K3Li3P2 (R-3m); LAK; E_form -0.55 eV per atom
Si3H7O2(OH) (P1); r2SCAN+D4; mean atomic volume 12.3 A^3/atom
Cd3Mn2O5 (C2/m); r2SCAN+U; E_form -1.56 eV per atom
Tm2ScAs2 (P4/mbm); PBE (remark: 4f moments left out); magnetic moment per atom 0.00 Bohr magnetons per atom
CeIrPt2B (P4mm); r2SCAN; bulk modulus 206 GPa
NaYSi2O4(OH)4 (P1); r2SCAN+rVV10; calculated density 3.34 g/cm^3; ΔE vs. competing phases 18 meV per atom; E_coh per atom 5.34 eV per atom
Ge2SiO6 (C2); HSE06; calculated VBM–CBM gap 6.07 eV
ZrNbSi (P4/nmm), species: O2; r2SCAN; energy released on O2 uptake 10.63 eV per molecule; first-step gravimetric O2 capacity 9.6 %
MnPO4·6H2O (P1); r2SCAN+U+rVV10 (remark: the magnetic order is undecided); magnetic moment per atom 0.17 Bohr magnetons per atom
KMnWBr6 (P2221); r2SCAN+U+rVV10; E_form -1.10 eV per atom
NdScSb (I4/mmm); PBE (remark: 4f moments left out); site magnetic moment (max.) 0.34 μ_B; saturation magnetization 0.00 T; absolute DOS spin polarization at EF 0.0 %; energy by which FM order is favored over the best competing order -1 meV per magnetic atom
BeB2O4 (Pmn21); PBE; E_form -2.40 eV per atom
GdPt5 (F-43m); PBE; E_form -0.61 eV per atom
VTcI6 (P42/m); r2SCAN+rVV10; site magnetic moment (max.) 2.38 μ_B; saturation magnetization 0.00 T; energy by which FM order is favored over the best competing order -162 meV per magnetic atom
rocksalt RbH; HSE06; mean atomic volume 27.3 A^3/atom [measured: volume = 27.35 Å³/atom (298 K, diffraction)]
NiMnO3 (P-31c); r2SCAN+U; magnetic moment per atom 0.00 Bohr magnetons per atom [measured: NiMnO3 (ilmenite, R-3): saturation moment per atom = 0.14 μB (approximate, per formula unit)]